DFT results

MnCs3O4 (space group #121) / r2SCAN meta-GGA / net magnetic moment: 0.2 μB per atom
ordered Hf1.5Zr0.5C (space group #6), +1% uniaxial strain along [010] / r2SCAN meta-GGA / density of states within about 0.2 eV of the Fermi level: 0.566 states/eV per atom / energy relative to the unstrained cell: 1.329 meV/atom / uniaxial stress, positive in tension: 2.208 GPa
MgBaF4 (space group #63), +3% uniaxial strain along [010], other dimensions held / MACE-MPA-0 (machine-learned potential) / energy relative to the unstrained cell: 2.269 meV/atom / uniaxial stress, positive in tension: 1.564 GPa
IrCu4 (space group Immm), on the lattice of IrNi4 / DFT (PBEsol) / mean distance to the nearest neighbour: 2.423 Å / mean distance from the Cu site to its 12 nearest neighbours: 2.506 Å
Nb3CrC2N2 (space group P3m1), spins alternating (10-10) planes / r2SCAN meta-GGA (remark: doubtful: it includes the strain energy of another functional's geometry) / energy relative to the ferromagnetic start: 68.76 meV per Cr atom
InNi3 (space group #139) / r2SCAN meta-GGA / elastic Debye temperature: 342.6 K [observed: InNi3 (P63/mmc): Debye temperature 297 K (single crystal, calorimetric, low-temperature specific heat)]
YTaN2O (space group C2/m) / MACE-MPA-0 (machine-learned potential) / energy relative to the Fmmm structure: -13.41 meV/atom
Cu8U3ScSi8 (space group #107), +3% biaxial strain in the (001) plane / DFT (PBEsol) / volume: 15 Å³ per atom
AlZn2Pd (space group #194) / DFT (PBEsol) / density of states within about 0.2 eV of the Fermi level: 0.235 states/eV per atom
IrRuGa2 (space group #225) / r2SCAN meta-GGA / volume: 14 Å³ per atom
Co7Ti (space group #187), -1.5% biaxial strain in the (0001) plane / v2-sregTM (remark: doubtful) / net magnetic moment: 1.1 μB per atom
chalcopyrite SnCdP2 (space group #122), +3% biaxial strain in the (001) plane / r2SCAN meta-GGA / calculated band gap: 0.6 eV [observed: unstrained SnCdP2 (I-42d): band gap 1.17 eV]
SnLi2F6 (space group #162) / DFT-LDA / calculated smallest direct gap: 5.201 eV
CdCoLa2Mg (space group #123) / SCAN (remark: doubtful: it includes the strain energy of another functional's geometry) / formation energy: -0.2 eV per atom
FePb2C6As6 (space group P-31m) / rVV10 / density of states within about 0.4 eV of the Fermi level: 0.525 states/eV per atom
PdS2Br6 (space group P-1) / SevenNet-0+D3(BJ) (machine-learned potential) / volume: 28 Å³ per atom